Computed values

At the HSE06 level, cubic AlH6LiRb2 in #225 shows an average volume per atom of 13 Å³/atom.

According to PBEsol, half-Heusler YNiBi in F-43m (+1% biaxial strain in the (001) plane) has an average volume per atom of 22 Å³/atom.

According to r2SCAN, cubic Cl6Cs2HgPb in #225 (under uniaxial strain of -2.4% in the [111] direction) has an average volume per atom of 33 Å³/atom.

According to PBEsol, orthorhombic CaMgP4Pb2 in #40 has an average volume per atom of 29 Å³/atom.

According to PBEsol, monoclinic BaMgSr2Te4 in #10 has an average volume per atom of 35 Å³/atom.

At the TM level, CaLaY2Te4 in P2/m shows an average volume per atom of 30 Å³/atom.

Experimentally, Pd (Fm-3m) has a volume of 14.71 Å³/atom (diffraction). At the r2SCAN level, Pd (palladium) shows an average volume per atom of 15 Å³/atom.

At the MACE-MPA-0 (machine-learned potential) level, cubic GaMnPd2 in #225 (at p = 5 GPa) shows an average volume per atom of 15 Å³/atom.

Experimentally, PtSe2 (P-3m1) has a volume of 20.18 Å³/atom (diffraction). According to r2SCAN+D3(BJ), 1T-PtSe2 in P-3m1 has an average volume per atom of 21 Å³/atom.

At the LDA level, rhombohedral Co3GaMg2 in #166 shows an average volume per atom of 13 Å³/atom.

Experimentally, C13H11Br2N2Sb (Cm) at ambient pressure has a volume of 12.23 Å³/atom (120 K, diffraction). According to r2SCAN, C13H11Br2N2Sb in Cm (at 8 GPa) has an average volume per atom of 9 Å³/atom.

According to MACE-MPA-0 (machine-learned potential), tetragonal Co2CuNb3 in #123 has an average volume per atom of 15 Å³/atom.